Computed values

Compound & Space group & System & Theory & Result & experiment \\
\hline
TiPb$_7$Sr$_{16}$O$_{32}$ & P2/m, No. 10 & - & DFT (r2SCAN) & volume per atom 15.4 Å³/atom & - \\
Mn$_2$CrLi$_4$P$_3$ & P2$_1$/m, No. 11 & - & DFT (r2SCAN) & calculated min. direct gap 0.57 eV & - \\
Os$_2$PrB$_2$ & Fddd, No. 70 & - & DFT (PBE) & calculated density 11.74 g/cm^3; E$_{hull}$ (compound itself excluded from the hull) -72 meV/atom; DOS at the Fermi level 0.40 per eV per atom & - \\
GaNaK$_2$P$_2$ & Ibam, No. 72 & - & DFT (r2SCAN) & volume per atom 25.4 Å³/atom & volume = 25.56 Å³/atom (diffraction) \\
Au$_3$NaSi$_2$ & P6/mmm, No. 191 & - & DFT (PBE) & volume per atom 20.2 Å³/atom & - \\
Ti3Ru & Fm-3m & - & DFT (PBEsol) & magnetic moment 0.00 μB/atom & - \\
Nb$_3$LaO$_6$ & P$\bar{6}$2m, No. 189 & - & G0W0@r2SCAN & calculated difference between the direct and fundamental G0W0 band gaps without excitonic effects 0.57 eV & - \\
6H-rubidium magnesium hydride & - & - & G0W0@r2SCAN & calculated difference between the direct and fundamental G0W0 band gaps without excitonic effects 0.33 eV & - \\
MgCaSrP$_2$ & P3m1, No. 156 & - & r2SCANh & formation energy -1.23 eV atom⁻¹ & - \\
HgK$_2$O$_2$ & I4/mmm, No. 139 & no spin & DFT (PBE) & formation energy -1.09 eV atom⁻¹ & - \\
Zn$_2$Rh$_4$KP$_2$ & P4/mmm, No. 123 & compare: mixture & RPBE against the same mixture & RPBE formation energy with respect to the mixture of competing phases 28 meV/atom & - \\
Cs2PtBi2 & Cmcm & - & r2SCAN+rVV10 & formation energy -0.34 eV atom⁻¹ & - \\
V6BeSn & Pm-3 & - & DFT (PBE) & magnetic moment 0.27 μB/atom & - \\
AuAgF$_5$ & C2/c, No. 15 & - & DFT (r2SCAN) & calculated density 5.79 g/cm^3; E$_{hull}$ (compound itself excluded from the hull) 14 meV/atom; cohesion energy 2.77 eV atom⁻¹ & - \\
PdMn$_2$Ca$_2$Sb$_4$ & P4mm, No. 99 & - & DFT (r2SCAN) & volume per atom 24.6 Å³/atom & - \\
thallous bromide (TlBr) & P4$_2$/nmc, No. 137 & - & r2SCAN+rVV10 & formation energy -0.92 eV atom⁻¹ & TlBr (Pm-3m): formation enthalpy = -41.5 kcal/mol (298 K) \\
MoO$_3$H$_3$ & P1, No. 1 & - & r2SCAN+rVV10 & calculated density 4.39 g/cm^3; E$_{hull}$ (compound itself excluded from the hull) 59 meV/atom; cohesion energy 4.40 eV atom⁻¹ & - \\
PdLi$_2$F$_6$ & Pnnm, No. 58 & - & r2SCAN+rVV10 & formation energy -2.32 eV atom⁻¹ & - \\
hafnium orthosilicate (HfSiO$_4$) & Cmcm, No. 63 & - & DFT (PBE) & volume per atom 11.4 Å³/atom & HfSiO4 (I41/amd): volume = 10.73 Å³/atom (diffraction) \\
Bi$_2$TlCl$_7$ & Cmcm, No. 63 & - & DFT (PBE) & calculated E$_g$ 3.18 eV & - \\
Mn$_3$Cs$_2$Se$_4$ & Ibam, No. 72 & - & r2SCAN+rVV10 & calculated density 4.77 g/cm^3; E$_{hull}$ (compound itself excluded from the hull) -88 meV/atom; cohesion energy 3.76 eV atom⁻¹ & - \\
Mg$_2$Na$_3$SbO$_6$ & C2/m, No. 12 & - & DFT (PBE) & calculated density 4.05 g/cm^3; E$_{hull}$ (compound itself excluded from the hull) -31 meV/atom; cohesion energy 4.31 eV atom⁻¹ & - \\
Nb & Im-3m & - & DFT (PBE) & bulk modulus 171 GPa & bulk modulus = 171 GPa (isothermal, diamond anvil cell XRD) \\
OsSc & Pm$\bar{3}$m, No. 221 & - & DFT (r2SCAN) & bulk modulus 177 GPa & - \\
lithium tungsten oxide (Li$_2$WO$_4$) & Fddd, No. 70 & - & DFT (PBE) & formation energy -2.27 eV atom⁻¹ & Li2WO4 (trigonal, R-3): formation enthalpy = -1604 kJ/mol, or -2.375 eV/atom \\
Sn$_2$Ir$_2$HfSb & P$\bar{4}$m2, No. 115 & - & DFT (r2SCAN) & calculated density 12.04 g/cm^3; cohesion energy 5.60 eV atom⁻¹; DOS at the Fermi level 0.265 per eV per atom & - \\
Mn$_2$KSb$_2$ & I4/mmm, No. 139 & - & DFT (r2SCAN) & formation energy -0.42 eV atom⁻¹ & - \\
Mo$_3$Mg$_2$O$_8$ & P6$_3$mc, No. 186 & - & r2SCAN+U & bulk modulus 179 GPa & - \\
Mo$_2$BaKO$_6$ & F$\bar{4}$3m, No. 216 & - & PBE+U & calculated density 5.75 g/cm^3 & - \\
K2CoMnO4 & I-4 & - & r2SCAN+U & calculated density 3.62 g/cm^3; DOS at the Fermi level 0.03 per eV per atom & - \\
Mn2F5 & P21 & - & r2SCAN+U+rVV10 & largest atom-resolved magnetic moment 4.14 μB; volume magnetization μ$_{0M}$ 1.23 T; magnetic energy difference ΔE = E$_{other}$ − E$_{FM}$ (lowest-energy other order) 2 meV per magnetic atom & - \\
LiAsTeS & P2$_1$/m, No. 11 & - & hybrid DFT (HSE06) & calculated E$_g$ 0.41 eV & - \\